With r2SCAN+rVV10, we obtain for Li2Pb2NpO6 (P-3) a Np 5f orbital occupancy per atom of 3.6, a normalized first moment of the occupied Np 5f projected density of states about the VBM of -1.61 eV, an O 2p orbital occupancy per atom of 4.8 and a normalized first moment of the occupied O 2p projected density of states about the VBM of -2.44 eV.
Calculations on the 99Ru Mössbauer effect in tetragonal Ta2Ru3Ga (P4/mmm, tetragonal) with DFT-r2SCAN yield a ⟨δ⟩ relative to Ru metal of -0.22 mm/s.
Calculations on tetragonal YGa2Bi (P4/mmm, tetragonal) with DFT-r2SCAN yield a V_zz(Bi) of 31.3 ×10²¹ V/m², a η of the EFG at Bi of 0.00, a Bi quadrupolar coupling constant C_Q (absolute value) of 319 MHz and a position of the highest-frequency peak in the bismuth NQR spectrum of 53.2 MHz.
With r2SCAN+rVV10, we obtain for triclinic C16H16ClNO2S (P-1, triclinic) a conduction-band effective mass at 15° from [11−1] of 2.0 m_e, a conduction-band effective mass at 18° from [1−1−1] of 6.5 m_e and a m_e* at 20° from the (100) plane normal of 28 m_e.
Calculations on tetragonal ScMgPd14 (P4/mmm, tetragonal) with DFT-r2SCAN yield a colour parameter L* of 83, an a* value of 1, a CIELAB yellow-blue coordinate b* of 4 and a CIELAB chroma C* of 4.
Calculations on Zn3Ga2Cr12S24 (I-4m2) with DFT-r2SCAN yield a compression modulus of 86 GPa.
With r2SCAN+U, we obtain for monoclinic Cs2Sr2NpO6 (C2/m, monoclinic) a formation enthalpy of -2.78 eV atom⁻¹.
Calculations on orthorhombic Na4Ag2BiP (Amm2, orthorhombic) with r2SCAN shifted to the HSE06 gap yield a theoretical absorption onset energy minus bandgap of 0.37 eV, a direct absorption onset at α = 10 μm⁻¹ of 1.61 eV, an α_direct at λ = 589 nm of 25 per μm and a maximum theoretical PV efficiency for a 0.5-micrometer-thick absorber (direct absorption only) of 26.0 %.
Calculations on monoclinic GdHfF7 (P21, monoclinic) with DFT-r2SCAN yield a Gd 5d orbital occupancy per atom of 0.9, a normalized first moment of the occupied Gd 5d projected density of states about the VBM of -2.39 eV, a Gd 4f orbital occupancy per atom of 7.0, a normalized first moment of the occupied Gd 4f projected density of states about the VBM of -0.53 eV, a Hf 5d orbital occupancy per atom of 1.4 and a normalized first moment of the occupied Hf 5d projected density of states about the VBM of -2.82 eV.
With DFT-r2SCAN, we obtain for orthorhombic ordered Zr1.5Ti0.5As (Immm, orthorhombic) a V_zz(Ti) of -3.40 ×10²¹ V/m², a η of the EFG at Ti of 0.33, a Ti quadrupolar coupling constant C_Q (absolute value) of 20.3 MHz, a position of the highest-frequency peak in the titanium NQR spectrum of 4.31 MHz, a V_zz(As) of -1.08 ×10²¹ V/m² and a η of the EFG at As of 0.16.
With DFT-r2SCAN, we obtain for tetragonal Ti2ZnAl (P4/mmm, tetragonal) a G of 74.7 GPa, a Young's modulus of 184 GPa, a Poisson's ratio (μ) of 0.23, a density ρ of 4.94 g cm⁻³, a bulk modulus of 113 GPa and a universal elastic anisotropy index of 1.2.
With r2SCAN+U, we obtain for monoclinic Ca2CrSbO6 (P21/c, monoclinic) a μ_0M of 0.30 T. As measured, it has a saturation moment per atom of 0.236 μB (powder, 5 K, magnetometry).
Calculations on monoclinic La6IrS5 (C2/m, monoclinic) with r2SCAN+rVV10 yield an electronic density of states N(E_F) with SO coupling of 0.60 per eV per atom and a SOC-corrected cohesive energy of 6.08 eV atom⁻¹.
With r2SCAN+U, we obtain for monoclinic Mn(HSO4)2 (P21/c, monoclinic) a Bader volume averaged over Mn sites of 10.0 Å³, a Bader volume averaged over H sites of 1.7 Å³, a Bader volume averaged over S sites of 3.5 Å³ and a Bader volume averaged over O sites of 16.7 Å³.
With DFT-r2SCAN, we obtain for Ca2Ir3AgSn4 (P-4m2) an electronic density of states N(E_F) with SO coupling of 0.54 per eV per atom.
With DFT-r2SCAN, we obtain for trigonal Sc2Ir3In (P-3m1, trigonal) a ρλ along the worst axis of 91.8 ×10⁻¹⁶ Ω m².
With DFT-r2SCAN, we obtain for Na2ZnRh2O6 (C2/m) an effective hole mass along a direction 16° from the a axis of 0.91 m_e, a hole mass along the b-axis of 3.4 m_e and a hole mass 16° off the ab-plane normal of 6.9 m_e.
Calculations on tetragonal Ba2Pt4GaSn3 (P-4m2, tetragonal) with DFT-r2SCAN yield a small-sphere absorption in water over the 400–700 nm range of 28 μm²/μm³ and a small-sphere absorption in water over the 700–1350 nm range of 5.5 μm²/μm³.
With DFT-r2SCAN, we obtain for monoclinic Ba3RhPd (P21/m, monoclinic) a Bader volume averaged over Ba sites of 32.5 Å³, a Bader volume averaged over Rh sites of 30.4 Å³ and a Bader volume averaged over Pd sites of 43.7 Å³.
Calculations on Ni2In-type MnPtGa with DFT-r2SCAN yield a Mn 3d orbital occupancy per atom of 5.5, an E_F-referenced center of mass of the occupied Mn 3d partial DOS of -3.28 eV, a Pt 5d orbital occupancy per atom of 9.0, an E_F-referenced center of mass of the occupied Pt 5d partial DOS of -3.88 eV, a Ga 4s orbital occupancy per atom of 1.3 and an E_F-referenced center of mass of the occupied Ga 4s partial DOS of -7.47 eV.
Calculations on tetragonal Mn2Si (I4/mmm, tetragonal) with DFT-r2SCAN yield a λ_dip (reflectance) of 510 nm and a minimum reflectance of the dip of 50 %.
With DFT-r2SCAN, we obtain for cubic HfNiRuAl (F-43m, cubic) a λ_dip (reflectance) of 550 nm and a minimum reflectance of the dip of 41 %.
Calculations on NbZn (P4/mmm) with DFT-r2SCAN yield a small-sphere absorption in water over the 400–700 nm range of 11 μm²/μm³ and a small-sphere absorption in water over the 700–1350 nm range of 5.9 μm²/μm³.
Calculations on triclinic RbLi2RuCl8 (P-1, triclinic) with r2SCAN+rVV10 yield a cell volume per atom of 25.5 Å³/atom.